compound; symmetry; system; method; remark; result; experimental value
tetragonal cobalt palladium sulfide (Co₈PdS₈); #139; -; DFT-HSE06; -; density of electronic states g(E) within roughly 0.4 eV on either side of the Fermi level 0.356 states/eV per atom; -
Be2Hf; P6/mmm; (11-20) surface, 7.5 Å film; DFT-PBEsol; -; work function φ 4.35 eV; -
rhombohedral strontium titanate (SrTiO₃); #148; (11-20) face, 10.7 Å slab; rev-vdW-DF2; -; electron affinity (EA) 2.37 eV; SrTiO3 (perovskite, Pm-3m): electron affinity 4.1 eV (single crystal)
tetragonal intermetallic W₄Rh₅Zn; #123; (110) face, 3.9 Å slab; HISS; -; density of electronic states g(E) within roughly 0.2 eV on either side of the Fermi level 0.662 states/eV per atom; -
TiNb3CN3; Pm-3m; Si substituting for C, 1 in 4; AM05; -; density of electronic states g(E) within roughly 0.4 eV on either side of the Fermi level 0.452 states/eV per atom; -
hexagonal intermetallic ScPt₂Zn₃; #191; titanium-on-scandium substitution, 1-in-6 replacement; DFT-PBEsol; -; "density of electronic states g(E) within roughly 0.4 eV on either side of the Fermi level 0.497 states/eV per atom; DOS spin polarization near EF -0.23 %; largest local spin magnetic moment μ_spin 0.219 μ_B"; -
rhombohedral Ga₃Al₂P₃Sb₂; #160; -; vdW-DF3-opt2; -; density of electronic states g(E) within roughly 0.4 eV on either side of the Fermi level 0.049 states/eV per atom; -
RbBS2; R-3c; (10-11) surface, 11.2 Å film; MS1; -; E_vac − E_VBM 5.13 eV; -
BaPtGe3; I4mm; (100) surface, 6.8 Å film; BEEF-vdW; doubtful; density of electronic states g(E) within roughly 0.2 eV on either side of the Fermi level 0.488 states/eV per atom; -
monoclinic tin tungsten molybdenum sulfide (SnWMoS₆); #8; two-dimensional crystal, 1L; r²SCAN+D3(BJ); doubtful; reciprocal of the direction-averaged inverse hole effective mass 0.493 mₑ; -
cubic CaB₁₂Sn; #225; neutral tin self-interstitial, 56-atom supercell, referenced to the pure elements; PET-OMAD-S (machine-learned potential); -; formation energy 4.60 eV; -
orthorhombic lanthanum aluminum germanide (LaAlGe₂); #63; (001) face, 9.4 Å slab; BEEF-vdW; -; work function φ 3.80 eV; -
CsK2InBr4; I4/mmm; -; HSEsol; -; cell volume per atom 38.5 Å^3/atom; -
MgAg3ZnGa; P21/m; (100) surface, 7.4 Å film; DFT-r2SCAN; -; "⟨dNN⟩ 2.769 Å; geometric slab thickness excluding atomic radii 5.987 Å; shortest interatomic contact 2.723 Å"; -
triclinic intermetallic Rh₂Cu₅; #2; platinum-on-copper substitution (next to 8 Cu and 4 Rh), 1-in-20 replacement; DFT-HSE06; -; ΔE_sub -0.38 eV; -
V2Fe3Pt3; C222; -; DFT-PBEsol; doubtful; cell volume per atom 13.0 Å^3/atom; -
orthorhombic indium aluminum phosphide (In₂AlP₃); #21; neutral aluminum antisite on the indium site (site 2 of 3), 48 atoms per supercell; r²SCAN+D3(BJ); -; "calculated largest eigenvalue gap in the neighborhood of the Fermi level 1.982 eV; calculated energy of the lowest unoccupied state relative to the highest occupied state 1.982 eV"; -
orthorhombic aluminum selenide (Al₂Se₃); #44; -; DFT-HSE06; -; calculated minimum direct band gap 2.509 eV; Al2Se3 (wurtzite, P63mc): band gap 3.1 eV (298 K)
cubic strontium uranium nickel oxide (Sr₂UNiO₆); #225; -; DFT-HSE06; -; largest local spin magnetic moment μ_spin 1.692 μ_B; -
cubic intermetallic Pd₂AgZn; #225; neutral palladium antisite on the silver site, 32-atom supercell, referenced to the pure elements; PET-OMAD-S (machine-learned potential); -; formation energy 0.05 eV; -
orthorhombic intermetallic HfCo₆Zn₅; #65; -; MACE-MPA-0 (machine-learned potential); -; cell volume per atom 12.6 Å^3/atom; -
orthorhombic intermetallic Ta₃WIr₄; #47; -; vdW-DF-cx; -; density of electronic states g(E) within roughly 0.4 eV on either side of the Fermi level 0.651 states/eV per atom; -
tetragonal intermetallic Cu₂In₃Ga; #115; tin-on-indium substitution (site 2 of 3), 1-in-12 replacement; DFT-HSE06; -; ΔE_sub 0.04 eV; -
triclinic In₇PAsSb₅; #1; -; DFT-HSE06; -; calculated energy of the lowest unoccupied state relative to the highest occupied state 0.174 eV; -
hexagonal silver fluoride (AgF); #194; (10-10) face, 13.2 Å slab; r²SCAN+SOC; -; density of electronic states g(E) within roughly 0.2 eV on either side of the Fermi level 0.088 states/eV per atom; -
monoclinic zinc oxalate (ZnC₂O₄); #14; gallium-on-zinc substitution, 1-in-6 replacement; HSE06+D3(BJ); doubtful: the run may have ended in a false, metastable or unconverged electronic or spin state; "calculated largest eigenvalue gap in the neighborhood of the Fermi level 3.359 eV; calculated energy of the lowest unoccupied state relative to the highest occupied state 1.344 eV; largest local spin magnetic moment μ_spin 0.098 μ_B"; -
rhombohedral TaMoS₃Se; #160; arsenic-on-selenium substitution, 1-in-4 replacement; optB88-vdW; -; density of electronic states g(E) within roughly 0.4 eV on either side of the Fermi level 0.596 states/eV per atom; -
hexagonal intermetallic Ca₂Cu₃Zn; #194; -; DFT-PBEsol; -; lowest optical phonon frequency at Γ (imaginary shown as negative) 81.35 cm^-1; -
SrGa5; P6/mmm; -; DFT-PBEsol; -; density of electronic states g(E) within roughly 0.2 eV on either side of the Fermi level 0.425 states/eV per atom; -
cubic intermetallic ZrAg₂In; #225; (110) face, 9.5 Å slab; DFT-PBEsol; -; density of electronic states g(E) within roughly 0.2 eV on either side of the Fermi level 0.671 states/eV per atom; -
tetragonal barium copper oxide (BaCu₂O₂); #141; hydrogen-on-oxygen substitution, 1-in-12 replacement; MACE-MPA-0 (machine-learned potential); -; ΔE_sub 3.06 eV; -
trigonal Zr₃InCN; #164; -; HSE03; -; density of electronic states g(E) within roughly 0.4 eV on either side of the Fermi level 0.330 states/eV per atom; -